Fe$_{3}$NiP in No. 221 | PET-OMat-S (machine-learned potential) | wavenumber of the lowest-lying optical phonon at the Brillouin zone centre (negative if imaginary): -136.6 cm^-1
rock-salt AgCl in Fm-3m, -3% biaxial strain in the (110) plane | PBEsol | wavenumber of the lowest-lying optical phonon at the Brillouin zone centre (negative if imaginary): 88.15 cm^-1 | average high-frequency dielectric constant: 5.521 | polarization-averaged long-wavelength refractive index: 2.350 [experiment: unstrained AgCl (Fm-3m): electronic permittivity 3.97; unstrained AgCl (face centered cubic, Fm-3m): refractive index 1.98 (at 10000 nm)]
HfNbMo$_{2}$C$_{2}$ in No. 156 | PET-OMat-S (machine-learned potential) | wavenumber of the lowest-lying optical phonon at the Brillouin zone centre (negative if imaginary): 55.66 cm^-1
AgCuAl in No. 156, at 9 GPa | PBEsol | wavenumber of the lowest-lying optical phonon at the Brillouin zone centre (negative if imaginary): 92.91 cm^-1
BiLiOS in No. 129 | LDA | wavenumber of the lowest-lying optical phonon at the Brillouin zone centre (negative if imaginary): 71.39 cm^-1
CaMg2As2 in P-3m1, +0.8% biaxial strain in the (0001) plane | PBE+D4 (remark: doubtful) | wavenumber of the lowest-lying optical phonon at the Brillouin zone centre (negative if imaginary): 102.8 cm^-1
BaPbSn$_{2}$O$_{6}$ in No. 121 | MACE-MPA-0 (machine-learned potential) | wavenumber of the lowest-lying optical phonon at the Brillouin zone centre (negative if imaginary): -82.13 cm^-1
L10 PtNi in P4/mmm, at 16 GPa | SevenNet-0 (machine-learned potential) | wavenumber of the lowest-lying optical phonon at the Brillouin zone centre (negative if imaginary): 153.4 cm^-1
CoPtCu$_{2}$ in No. 65 | MACE-MPA-0 (machine-learned potential) | wavenumber of the lowest-lying optical phonon at the Brillouin zone centre (negative if imaginary): 76.46 cm^-1
wurtzite MgO in P63mc, +2% biaxial strain in the (10-10) plane | rigid-ion Morse (force field) | wavenumber of the lowest-lying optical phonon at the Brillouin zone centre (negative if imaginary): 145.8 cm^-1
GaSc3N4 in P-43m | PBEsol | wavenumber of the lowest-lying optical phonon at the Brillouin zone centre (negative if imaginary): 201.6 cm^-1
In$_{2}$PAs in No. 115, +1.6% biaxial strain in the (110) plane | PET-MAD-S 1.6+D3(BJ) (machine-learned potential) | wavenumber of the lowest-lying optical phonon at the Brillouin zone centre (negative if imaginary): 61.13 cm^-1
ScGaO$_{3}$ in No. 12 | PBEsol | wavenumber of the lowest-lying optical phonon at the Brillouin zone centre (negative if imaginary): 90.04 cm^-1
ZnInAlO4 in R3m | SevenNet-0 (machine-learned potential) | wavenumber of the lowest-lying optical phonon at the Brillouin zone centre (negative if imaginary): 88.42 cm^-1
Ga$_{2}$SiTe in No. 156 | PBE+D4 | wavenumber of the lowest-lying optical phonon at the Brillouin zone centre (negative if imaginary): 39.19 cm^-1
GaS, 2D slab, +0.5% uniaxial strain in its plane, at right angles to a shortest lattice vector | PET-MAD-S 1.6 (machine-learned potential) | wavenumber of the lowest-lying optical phonon at the Brillouin zone centre (negative if imaginary): 69.17 cm^-1